Compound, Space group, Case, observed, Functional, Remark, Result
TiWS₂Se₂, "P3m1, No. 156", -, -, r2SCAN+D3(BJ), -, volumetric mass density 6.343 g/cc; mean NN distance 2.457 Å; unit-cell parameter a 3.310 Å; unit cell dimension c 12.52 Å; average distance from the Ti site to its 6 nearest neighbors 2.474 Å
C₄H₈N₂S₄, "C2/m, No. 12", -, -, HSE06+D3(BJ), -, calculated band gap E_g 1.7 eV
CuYSi, "P4/nmm, No. 129", -, -, LDA (VWN), -, D(E) averaged from about 0.2 eV below to about 0.2 eV above E_F 0.386 states/eV per atom
RhO2, R-3m, on the lattice of CoO2, -, rev-vdW-DF2, -, calculated band gap E_g 0.0 eV
TaV₅, "P6̄2m, No. 189", -, -, SevenNet-0 (machine-learned potential), without LO-TO splitting, highest Γ-point phonon frequency 188 cm⁻¹
Y4SiO8, C2/m, at 1.5 GPa, -, mBJ, -, calculated E_g^dir 5.256 eV
ZnNi₆Mn, "P6̄m2, No. 187", -3.6% [11̄00] uniaxial strain, -, PBEsol, -, magnetic moment 0.7 μB/atom
Li₄Rb₃KTe₄, "I4mm, No. 107", biaxially strained by -1.5% in the (001) plane, -, HISS, doubtful, orientationally averaged effective hole mass (harmonic average) 0.766 m_e
ReV, "P2₁/m, No. 11", +3% [010]/[100] shear strain, -, WC, -, D(E) averaged from about 0.2 eV below to about 0.2 eV above E_F 0.606 states/eV per atom; average v_F 5.198 10⁵ m/s
C₁₅Bi₂O₁₅W₃, "P1̄, No. 2", at 1 GPa, -, r2SCAN+rVV10, without LO-TO splitting, highest Γ-point phonon frequency 2133 cm⁻¹
CuAlTe2, I-42d, -0.75% uniaxial strain along [001], unstrained CuAlTe2 (I-42d): band gap 2.06 eV, HSE06, -, calculated band gap E_g 2.2 eV
Cu2HgSiSSe3, Cm, -, -, LDA, doubtful: the gap is so narrow that the bands may be crossed or inverted, calculated E_g^dir 0.081 eV
Ag₃FeF₇, "Cmmm, No. 65", -, -, r2SCAN, -, E_f -1.8 eV per atom
SnAg₂Rb₂Se₄, "C222, No. 21", -, -, AK13, -, orientationally averaged effective hole mass (harmonic average) 1.175 m_e; median optical transition energy 6.501 eV
WTaGe₂Si₂, "C2/m, No. 12", at 2.5 GPa, -, r2SCAN, -, mean atomic volume 15 Å³/atom
merenskyite (PdTe₂), -, biaxially strained by -1.5% in the (101̄0) plane, -, PBEsol, -, D(E) averaged from about 0.2 eV below to about 0.2 eV above E_F 0.500 states/eV per atom; average v_F 6.491 10⁵ m/s; strain-induced change in total energy 2.773 meV per atom; direction-averaged in-plane stress σ_ip (positive for tension) -1.391 GPa
Ta2NbW5, Amm2, -, -, PET-OMAD-S (machine-learned potential), -, E_f -0.1 eV per atom
Al₂Cu₂SSe₃, "P1, No. 1", -, -, PET-OMat-S+D3(BJ) (machine-learned potential), -, min. optical phonon freq. at Γ (imag. as negative) 46.41 cm⁻¹
Cr3Si-type PtV₃, -, at 1.5 GPa, PtV3 (Pm-3n) at ambient pressure: volume 13.89 Å³/atom (diffraction), PBEsol, -, mean atomic volume 13 Å³/atom
GaNi₆Mn, "P4/mmm, No. 123", -1.6% [001] uniaxial strain, -, LAK, doubtful, mean atomic volume 12 Å³/atom
GaAlHf₆N, "F4̄3m, No. 216", cell parameters taken from Hf₆InGaN, -, LDA, -, D(E) averaged from about 0.2 eV below to about 0.2 eV above E_F 0.893 states/eV per atom
Cd₄GeSiO₈, "P2/m, No. 10", biaxially strained by +2.4% in the (010) plane, -, PBEsol, -, electron band mass 0.15 m_e
NbCs₃O₄, "I4̄2m, No. 121", -, -, SevenNet-l3i5 (machine-learned potential), without LO-TO splitting, highest Γ-point phonon frequency 766 cm⁻¹
BAl₃P₂As₂, "Cmm2, No. 35", -, -, r2SCAN, -, orientationally averaged effective hole mass (harmonic average) 0.332 m_e